tetragonal LaC2 (space group I4/mmm) / PET-OMat-S (machine-learned potential) / mean atomic volume: 17 Å^3/atom; vs expt.: volume 16.95 Å³/atom (diffraction)
Y₂Re₂AlSb (yttrium rhenium aluminum antimonide) (space group Amm2), (010) face, 4.2 Å thick film / DFT-PBE / DOS near EF (about ±0.2 eV): 0.847 states/eV per atom
ordered Al₄Sb₀.₅As₂.₅Bi (space group I4̄2m) / PET-OMAD-S (machine-learned potential) / isotropic aggregate VS: 2.551 km s⁻¹ / elastic Debye temperature θD: 286.9 K
CrTaO₄ (chromium tantalum oxide) (space group I4₁md) / HSE03 / net magnetic moment μ: 0.5 μB per atom
PbO, sheet / HSE06@PBE / conduction band minimum below the vacuum level: 1.9 eV
In₂AlP₃ (indium aluminum phosphide) (space group P3m1) / DFT-PBE / mean atomic volume: 24 Å^3/atom
ordered Hf₀.₅Ti₀.₅O₂ (space group I4̄m2), (100) face, 5.8 Å thick film / rSCAN (remark: doubtful: it includes the strain energy of another functional's geometry) / surface energy σ: 1.0 J m-2
Ru-Ir compound Ru₄Ir (space group P3̄m1) / SCAN / DOS near EF (about ±0.4 eV): 0.800 states/eV per atom